Calculated properties

1. ScNi (Pm-3m): PBE net magnetic moment 0.0 μB/atom
2. tetragonal B2CuRh5Sc2 (I4/mmm): r²SCAN net magnetic moment 0.0 μB/atom
3. KMnH3 (P63/mmc): r²SCAN+rVV10 net magnetic moment 0.0 μB/atom
4. otavite (CdCO3) (R-3c): r²SCAN electronic permittivity by r2SCAN 3.11
5. B19 PdTi (Pmma): r²SCAN calculated band gap 0.0 eV
6. hexagonal CaNi3 (P63/mmc): r²SCAN+rVV10 (remark: the magnetic order is undecided) net magnetic moment 0.0 μB/atom
7. cubic CsGaI4 (F-43m): r²SCAN+rVV10 density 3.13 g/cm³, energy above competing phases 137 meV/atom, cohesive energy 2.51 eV/atom
8. trigonal Ge3Hf5O16 (P31): HSE06 volume 10 Å³/atom
9. NdPtSb (P63mc): PBEsol formation energy -1.1 eV/atom
10. monoclinic Co2O5Sr2 (Cc): r²SCAN density 5.17 g/cm³, energy above competing phases 31 meV/atom, cohesive energy 5.13 eV/atom
11. rhombohedral F4Fe5O4 (R3m): r²SCAN+U largest atomic moment 3.85 μB, magnetisation 0.89 T, lead of parallel spins over the best other order -110 meV per magnetic atom
12. rhombohedral BiC3Ni (R-3m): r²SCAN+rVV10 volume 15 Å³/atom
13. Na2PdS6 (I4/m): r²SCAN+rVV10 volume 22 Å³/atom
14. cubic Cu3LaMn4O12 (Im-3): a Pourbaix diagram (r²SCAN, with tabulated energies of ions and oxides) largest share of its atoms other than O and H that dissolve or leave as gas at pH 14 from 0.6 to 1.5 V 88 %, volume of the solids with oxygen that it turns into where it is least stable at pH 14 from 0.6 to 1.5 V, over its own 0.4, largest driving force to decompose in water at pH 14 from 0.6 to 1.5 V 0.14 eV per atom
15. monoclinic INZr (P21/c): r²SCAN+rVV10 formation energy -1.7 eV/atom
16. monoclinic H2Si2CO3 (C2): PBE density 2.06 g/cm³, energy above competing phases 24 meV/atom, cohesive energy 5.51 eV/atom